DFT results

| compound | space group | system | method | remark | result | expt. |
|---|---|---|---|---|---|---|
| AlZnY2 | Immm | - | SG4 | - | DOS within ~0.4 eV of EF 0.635 states/eV per atom | - |
| AlPt2Ni2 | C2/m | - | r2SCAN+rVV10 | - | DOS within ~0.4 eV of EF 1.064 states/eV per atom; Ni4Al–Pt4Al mixing energy (I4/m endmembers as reference) -81.59 meV/atom | - |
| GaAl2Zn6V3 | C2/m | - | HISS | - | DOS within ~0.4 eV of EF 0.211 states/eV per atom | - |
| Co2Al2SiGe | Imma | - | LDA | - | DOS within ~0.4 eV of EF 0.562 states/eV per atom; highest spin moment of any atom 0.000 μ_B | - |
| NiPdAs | P-62m | - | SCAN | - | DOS within ~0.4 eV of EF 0.545 states/eV per atom | - |
| Ag3AsO4 | P-43n | +1% biaxial strain in the (001) plane | LDA | - | DOS within ~0.4 eV of EF 0.319 states/eV per atom | - |
| Ti6Fe4ZnIn | I4/mmm | - | HSE06 | - | DOS within ~0.4 eV of EF 0.353 states/eV per atom; frequency of the highest optical mode at Γ in the computed cell 361.5 cm^-1; Ti3Fe2Zn–Ti3Fe2In mixing energy (P4/mmm endmembers as reference) 20.34 meV/atom | - |
| AlCu | P21/m | - | HSE06 | - | DOS within ~0.4 eV of EF 0.216 states/eV per atom | - |
| ordered Fe2Sb0.5As0.5 | Imma | - | WC | - | DOS within ~0.4 eV of EF 0.970 states/eV per atom; spin polarization around the Fermi energy -23.08 %; highest spin moment of any atom 2.457 μ_B | - |
| ordered Sr1.75Ca0.25P | R3m | - | HISS | - | DOS within ~0.4 eV of EF 0.383 states/eV per atom | - |
| ZrTi | P-6m2 | 3 + 3 superlattice | optPBE-vdW | - | DOS within ~0.4 eV of EF 1.388 states/eV per atom | - |
| PtBiIn3 | Cm | - | SG4 | - | DOS within ~0.4 eV of EF 0.432 states/eV per atom | - |
| PdIr2La2 | C2/m | - | PBEsol | - | DOS within ~0.4 eV of EF 0.590 states/eV per atom; frequency of the highest optical mode at Γ in the computed cell 199.2 cm^-1 | - |
| SrPb2SnO | P4/mmm | - | PBEsol | - | DOS within ~0.4 eV of EF 0.256 states/eV per atom; GH 31.11 GPa; VRH Young's modulus 79.07 GPa; frequency of the highest optical mode at Γ in the computed cell 338.1 cm^-1; ν (Hill average) 0.271; isotropic aggregate VP 3.419 km/s | - |
| In4Ag3ZnZr4 | Imm2 | - | PBEsol | - | DOS within ~0.4 eV of EF 0.644 states/eV per atom; GH 55.92 GPa; VRH Young's modulus 143.3 GPa; frequency of the highest optical mode at Γ in the computed cell 208.4 cm^-1; ZrAgIn–ZrZnIn mixing energy (P63/mmc endmembers as reference) 6.538 meV/atom; ν (Hill average) 0.281 | - |
| ScLu2S4 | Cm | - | BEEF-vdW | - | DOS within ~0.4 eV of EF 0.299 states/eV per atom | - |
| Cs4AsI | R-3m | - | PBEsol | doubtful: it relaxed to a cell whose proportions differ from the given one's by over 8% | DOS within ~0.4 eV of EF 0.624 states/eV per atom | - |
| GaBaSi | P4/nmm | - | PBEsol+D3(BJ) | - | DOS within ~0.4 eV of EF 0.494 states/eV per atom | - |
| SnLa4S3 | I4/mmm | - | PBEsol | - | DOS within ~0.4 eV of EF 0.462 states/eV per atom; GH 39.00 GPa; VRH Young's modulus 99.42 GPa; C11 174.5 GPa; C12 20.11 GPa; C13 20.25 GPa | - |
| hcp Pd | P63/mmc | - | N12 | - | DOS within ~0.4 eV of EF 1.960 states/eV per atom; isotropically averaged Drude plasma energy 6.297 eV; intraband plasma frequency ωp (E ∥ c) 6.315 eV; orientationally averaged ρλ figure of merit 4.234 10⁻¹⁶ Ω m²; basal-plane ρλ 4.031 10⁻¹⁶ Ω m²; out-of-plane (c-axis) ρλ product 4.708 10⁻¹⁶ Ω m² | Pd (Fm-3m): plasma energy = 5.46 eV (Drude fit by eye to infrared optical constants), plasma energy = 6.5 eV (crystalline, Drude fit) |
| V4NbGe | Cmmm | - | OFR2 | - | DOS within ~0.4 eV of EF 1.001 states/eV per atom | - |
| LaSi2Sb | P4/mmm | - | PBEsol | doubtful | DOS within ~0.4 eV of EF 0.560 states/eV per atom | - |
| Sn7InPt4 | P-43m | - | r2SCAN | doubtful | DOS within ~0.4 eV of EF 0.343 states/eV per atom; PtSn2–PtIn2 mixing energy (Fm-3m endmembers as reference) -22.64 meV/atom | - |
| Ta2Rh2In | I4/mmm | - | optPBE-vdW | - | DOS within ~0.4 eV of EF 0.683 states/eV per atom | - |
| InAl2Y6Mg3 | Immm | - | r2SCAN | - | DOS within ~0.4 eV of EF 0.574 states/eV per atom | - |
| AgNb2 | C2/m | - | WC | - | DOS within ~0.4 eV of EF 0.697 states/eV per atom | - |
| Pd3Nb3Ti3ZrHf2 | Cmm2 | - | optPBE-vdW | - | DOS within ~0.4 eV of EF 1.007 states/eV per atom; HfTiNbPd–ZrTiNbPd mixing energy (P4mm endmembers as reference) 0.310 meV/atom | - |
| Rh3CoSe8 | R-3m | - | v2-sregTM | - | DOS within ~0.4 eV of EF 0.754 states/eV per atom | - |
| Al6AuAg3Sr2 | P-6m2 | - | PBEsol | - | DOS within ~0.4 eV of EF 0.298 states/eV per atom; GH 48.31 GPa; VRH Young's modulus 120.6 GPa; frequency of the highest optical mode at Γ in the computed cell 370.0 cm^-1; SrAg2Al3–SrAu2Al3 mixing energy (P6/mmm endmembers as reference) -0.732 meV/atom; ν (Hill average) 0.248 | - |
| W2Mo2Si7Ge | I4mm | at 4.5 GPa | PBEsol | - | DOS within ~0.4 eV of EF 0.132 states/eV per atom | - |
| GaSrB2O6 | R-3 | - | r2SCAN | - | DOS within ~0.4 eV of EF 0.552 states/eV per atom | - |
| Zr3NbV4Ge4 | I4mm | - | LDA | - | DOS within ~0.4 eV of EF 0.530 states/eV per atom | - |